First-principles data

stibnite antimony trisulfide, manganese atom occupying an antimony lattice site (MnSb) (5-fold site), 1 in 16 by r2SCAN+rVV10 => energy of substitution -0.81 eV
Cu2MnGeS4 (Pmn21), neutral Ge-on-Mn antisite, 32-atom cell, from the pure elements by HSE06 (remark: doubtful: it includes the strain energy of another functional's geometry) => formation energy 2.88 eV
CaCr2B6 (Immm), neutral N interstitial, 27-atom cell by r2SCAN+rVV10 => D(E) averaged from about 0.4 eV below to about 0.4 eV above E_F 0.404 states/eV per atom
CuIn3As2Se2 (P-4m2) by r2SCAN => lattice parameter a 4.247 angstrom, lattice parameter c 11.78 angstrom
AlCu2InO4 (Pmma, #51), lead atom occupying a copper lattice site (PbCu) (site 1 of 2), 1 in 8 by mBEEF (remark: doubtful: it includes the strain energy of another functional's geometry) => energy of substitution 1.28 eV
HgSe (Pmn21), (100) surface, 9.8 Å film by HSE06 => electron affinity 4.82 eV
Zr2Zn3 (Cmcm), (001) surface, 8.4 Å film by r2SCAN => WF 4.14 eV
MgNi4Sc5 (P4/mmm, #123), (110) facet, 4.5 Å film by r2SCAN => WF 3.26 eV
BaGa3Ni (I4mm, #107), (100) facet, 8.8 Å film by PBEsol => WF 3.44 eV
O7Ti2V2 (C2/m, #12), (010) facet, 8.6 Å film by HSE06 => net magnetization 0.36 μB/atom
Cs3H5Mn (I4/mcm, #140), potassium atom occupying a cesium lattice site (KCs) (8-fold site), 1 in 12 by LDA => net magnetic moment of the simulation cell (spin only) 20 μB, maximum local spin moment 4.403 μB
YPt2Cu2 (I4/mmm), (100) surface, 3.7 Å film by HSE06 (remark: doubtful: it includes the strain energy of another functional's geometry) => E_surf 1.41 J m-2
BaGaIr2Sn (P4/nmm, #129), neutral iridium antisite on the tin site (IrSn), 30-atom cell by r2SCAN => mean radial displacement of the defect's first coordination shell (positive outward) -0.203 angstrom, maximum atomic displacement in the host lattice 0.261 angstrom
Ga3LaZn (I4mm, #107), lithium atom occupying a gallium lattice site (LiGa) (5-fold site), 1 in 15 by r2SCAN+SOC => D(E) averaged from about 0.4 eV below to about 0.4 eV above E_F 0.283 states/eV per atom
AlN8ScY6 (P2/m, #10), neutral vacancy on the nitrogen sublattice (VN) (site 4 of 4), 32-atom cell, from the pure elements by OFR2 (remark: doubtful: it includes the strain energy of another functional's geometry) => formation energy 3.96 eV
TiTaMo2 (Cmcm), (001) surface, 4.5 Å film by WC => WF 4.32 eV
Ni2GeO4 (Fd-3m) by DD-r2SCANH => theoretical largest spacing between adjacent energy levels near the Fermi level 3.694 eV, theoretical gap between the highest occupied and lowest unoccupied levels 3.694 eV, maximum local spin moment 1.715 μB; vs expt.: ordered moment 2.2 μB (cubic, for Ni, 4.2 K)
Cd5S7SeZn3 (P3m1, #156), chlorine atom occupying a sulfur lattice site (ClS) (site 5 of 7), 1 in 21 by HSE06 (remark: doubtful: it includes the strain energy of another functional's geometry) => energy of substitution 1.25 eV
Ga6AsN5 (P31m) by PBEsol => empirical Vickers hardness estimate 13.12 GPa, polycrystalline longitudinal sound velocity 6.671 km s⁻¹, polycrystalline transverse sound velocity 3.783 km s⁻¹, Debye temperature from elastic wave velocities 534.8 K
KCrC4H4O10 (C2/m, #12), neutral fluorine in an interstitial position (F_{i}), 40-atom cell by PBEsol => theoretical gap between the highest occupied and lowest unoccupied levels 0.192 eV
Ba2HPPd (P2_1/m, #11) by HSE06 => theoretical energy band gap 0.84 eV
CaCuF5 (P-1), Eu substituting for Ca, 1 in 4 by PBEsol (remark: not the ground state; doubtful: the cells may be in different spin or electronic states, so their differences needn't come from the stated change) => net magnetic moment of the simulation cell (spin only) 12.24 μB
åkermanite-type Ba2CoGe2O7, neutral hydrogen in an interstitial position (H_{i}), 24-atom cell, from the pure elements by vdW-DF2 (remark: doubtful: it includes the strain energy of another functional's geometry) => formation energy 1.53 eV
NiPt2 (I4/mmm, #139), (100) facet, 4.1 Å film by N12 => net magnetization 0.61 μB/atom
AuCrSe4 (P2/m, #10) by BEEF-vdW => maximum local spin moment 2.901 μB
Fe2Ni3 (C2/m) by PBEsol => net magnetization 1.42 μB/atom; vs expt.: Fe0.4Ni0.6 (alloy, Fm-3m): saturation moment per atom 1.5 μB (magnetisation)
L10 manganese aluminum by PBEsol => D(E) averaged from about 0.4 eV below to about 0.4 eV above E_F 0.591 states/eV per atom, DOS spin polarization near E_F -41.51 %, maximum local spin moment 2.277 μB; vs expt.: MnAl (τ, P4/mmm): ordered moment 1.94 μB (for Mn)
In2MgO6Sn (R3, #146), neutral vacancy on the tin sublattice (VSn), 40-atom cell, from the pure elements by MS-B86bl (remark: doubtful: it includes the strain energy of another functional's geometry) => formation energy 10.31 eV
lithium zirconate (Cmmm, #65), (100) facet, 8.4 Å film by HSEsol => theoretical energy band gap 5.63 eV; vs expt.: bulk Li2ZrO3 (C2/c): smallest direct gap 5.5 eV (powder, UV-vis diffuse reflectance)
Cl4Cu2KTl (I222, #23), (010) facet, 7.4 Å film by r2SCAN (remark: doubtful: the cells may differ in a second way, such as a distortion that only some of them made, so their differences needn't come from the stated change) => E_surf 0.17 J m-2
Heusler CuNi2Sb, (110) facet, 4.2 Å film by BLYP => WF 4.01 eV
AgCdInMgS4 (Cm, #8) by PBEsol => shear modulus (VRH average) 16.09 GPa, polycrystalline Young's modulus (Hill) 44.16 GPa, max. Γ phonon freq. (computed cell) 382.8 1/cm, mixing energy relative to Mg2AgInS4 and Cd2AgInS4 in the Cm structure -0.254 meV/atom, Hill-averaged Poisson ratio 0.372, polycrystalline longitudinal sound velocity 4.305 km s⁻¹